DFT results

Q: What does SevenNet-l3i5 (machine-learned potential) give for Ta3Mo2Rh (space group P4/mmm)?
A: The B_0 is 235 GPa.

Task: estimate the r2SCAN result for Ta₂VSiC₄ (space group P3m1).
Answer: B_0 216 GPa

Task: estimate the SevenNet-0 (machine-learned potential) result for TaRhCoPt (space group Pmmm).
Answer: B_0 253 GPa

Q: What does PET-OMat-S (machine-learned potential) give for PdTi₂Te₄ (space group C2/m)?
A: The B_0 is 57 GPa.

Q: What does PET-OMat-S (machine-learned potential) give for TaNiGa2 (space group P4/mmm)?
A: The B_0 is 152 GPa.

Q: What does PBEsol give for MnFeGe₂ (space group P4/mmm) (in the MnFeSi₂ lattice)?
A: The B_0 is 359 GPa.

Task: estimate the MACE-MPA-0 (machine-learned potential) result for Zn3PbHg2S6 (space group P1) (on the lattice of Zn3CdHg2S6).
Answer: B_0 67 GPa

As measured, unstrained InAs (F-43m) has a bulk modulus of 58 GPa.
Task: estimate the PBEsol result for InAs (space group P6₃mc) (in the InSb lattice).
Answer: B_0 17 GPa

Task: estimate the Stillinger-Weber (force field) result for Cd2ZnSe2Te (space group I-4m2).
Answer: B_0 52 GPa

Q: What does N12 give for Y₃SiN (space group Pm-3m)?
A: The B_0 is 111 GPa.

Q: What does SevenNet-0 (machine-learned potential) give for Ca4Ga3Ge (space group Pmm2)?
A: The B_0 is 37 GPa.

Q: What does PBEsol give for MgHg₂SSe₂ (space group Cmc2₁)?
A: The B_0 is 52 GPa.

Task: estimate the r2SCAN result for Cd2HgSe3 (space group Imm2).
Answer: B_0 51 GPa

Task: estimate the PET-OMat-S (machine-learned potential) result for ordered HgS₀.₇₅Te₀.₂₅ (space group Pm).
Answer: B_0 44 GPa

Task: estimate the SevenNet-0 (machine-learned potential) result for PdNi₂AgIn₆ (space group Pm).
Answer: B_0 78 GPa

Task: estimate the SevenNet-0 (machine-learned potential) result for W2Ru7Pt (space group P3m1).
Answer: B_0 292 GPa

Q: What does PET-OMat-S (machine-learned potential) give for ordered Cd₀.₂₅Hg₀.₂₅Zn₀.₅Te (space group Pm)?
A: The B_0 is 37 GPa.

Task: estimate the MACE-MPA-0 (machine-learned potential) result for ordered GaTe₀.₅S₀.₅ (space group P4/mmm).
Answer: B_0 55 GPa

Task: estimate the PET-OMat-S (machine-learned potential) result for CoNi2 (space group C2/m).
Answer: B_0 186 GPa

Q: What does MACE-MPA-0 (machine-learned potential) give for Mn₂Mo₂Cr₃Ru (space group Pmmm)?
A: The B_0 is 196 GPa.

Task: estimate the MACE-MPA-0 (machine-learned potential) result for MgCdZn₄Se₆ (space group Cm).
Answer: B_0 51 GPa

Task: estimate the PBEsol result for ordered Mg₀.₂₅Cd₀.₅Hg₀.₂₅Se (space group P3m1).
Answer: B_0 51 GPa

Q: What does PET-MAD-S 1.6 (machine-learned potential) give for ordered CdSnSe₀.₅S₁.₅ (space group I4/mmm)?
A: The B_0 is 60 GPa.

Task: estimate the PET-OMat-S (machine-learned potential) result for TaCu₃ (space group P-6m2).
Answer: B_0 133 GPa

Task: estimate the PBEsol result for Ti₂Ge (space group I4/mcm).
Answer: B_0 140 GPa

Task: estimate the PET-OMat-S (machine-learned potential) result for ZnTaNbSb₃ (space group I2₁2₁2₁).
Answer: B_0 115 GPa

Task: estimate the PBEsol result for Z-phase TaCrN (space group P4/nmm).
Answer: B_0 325 GPa

Q: What does r2SCAN give for TaAu₅ (space group Cmmm)?
A: The B_0 is 167 GPa.

Task: estimate the PET-OMAD-S (machine-learned potential) result for HfZr₃CN₂ (space group Imm2).
Answer: B_0 194 GPa

Task: estimate the PET-MAD-S 1.6 (machine-learned potential) result for Mg₃RuPd₂InGe₂ (space group Amm2).
Answer: B_0 94 GPa

Task: estimate the PET-OMat-S (machine-learned potential) result for Be2Zn5Se2Te5 (space group R3m).
Answer: B_0 49 GPa

Task: estimate the SevenNet-l3i5 (machine-learned potential) result for Ag3Cu3Al (space group R3m).
Answer: B_0 102 GPa